La4As3N [Pm-3m, no. 221] by DFT-PBE => mean atomic volume 27 A^3/atom
fluorite-type MgF2 [Fm-3m] by CHGNet 0.3.0 (machine-learned potential) => mean atomic volume 10 A^3/atom; vs observed: MgF2 (P42/mnm): volume = 10.88 Å³/atom (diffraction)
CaBe2P2 [C2/m, no. 12] by PET-OMat-S (machine-learned potential) => mean atomic volume 16 A^3/atom
Ga2TeSe [P63mc] by DFT (LDA) => mean atomic volume 27 A^3/atom
WHfMo2S5Se3 [Pm, no. 6] by optB88-vdW => mean atomic volume 20 A^3/atom
PbGeCl6 [P312, no. 149] by MACE-MPA-0+D3(BJ) (machine-learned potential) => mean atomic volume 31 A^3/atom
Cs2InAlBrCl5 [I4mm, no. 107] by SevenNet-0+D3(BJ) (machine-learned potential) => mean atomic volume 32 A^3/atom
nisbite (nickel diantimonide) by SevenNet-l3i5 (machine-learned potential) => mean atomic volume 22 A^3/atom; vs observed: volume = 20.95 Å³/atom (diffraction)
Cd3Te2Se [Cm, no. 8] by SevenNet-l3i5 (machine-learned potential) => mean atomic volume 34 A^3/atom
Ga2AsN [Cm, no. 8] by DFT-PBEsol => mean atomic volume 16 A^3/atom
InGaPAs [R3m, no. 160] by DFT (LDA) => mean atomic volume 23 A^3/atom
GaBP2 [P-4m2] by PET-OMat-S (machine-learned potential) => mean atomic volume 16 A^3/atom
lonsdaleite (carbon) [P63/mmc, no. 194] by MACE-MPA-0+D3(BJ) (machine-learned potential) => mean atomic volume 6 A^3/atom; vs observed: volume = 5.56 Å³/atom (diffraction)
PbSi3C2Ge2 [Cmm2, no. 35] by PET-MAD-S 1.6 (machine-learned potential) => mean atomic volume 17 A^3/atom
GaAlPSb [R3m, no. 160] by DFT-PBEsol => mean atomic volume 25 A^3/atom
NaNbO3 [R3c] by SevenNet-0 (machine-learned potential) => mean atomic volume 13 A^3/atom; vs observed: volume = 11.93 Å³/atom (84 K, diffraction)
InGaNSb [R3m, no. 160] by DFT-PBEsol => mean atomic volume 21 A^3/atom
MgZn2HgSe4 [Pmm2] by DFT (LDA) => mean atomic volume 25 A^3/atom
SnCuO2 [P4mm, no. 99] by DFT (LDA) (remark: doubtful: it relaxed to a cell whose proportions differ from the given one's by over 8%) => mean atomic volume 14 A^3/atom
CrTaN2 [Cm, no. 8] by DFT-PBEsol (remark: not the ground state) => mean atomic volume 11 A^3/atom
Sc3MgC [Pm-3m, no. 221] by vdW-DF-cx => mean atomic volume 19 A^3/atom
Ba4SO3 [Pm-3m, no. 221] by DFT-PBEsol => mean atomic volume 24 A^3/atom
CoSe [P63/mmc] by SevenNet-0 (machine-learned potential) => mean atomic volume 15 A^3/atom; vs observed: volume = 15.12 Å³/atom (diffraction)
CsScMo2O8 [P-3m1] by RPBE => mean atomic volume 22 A^3/atom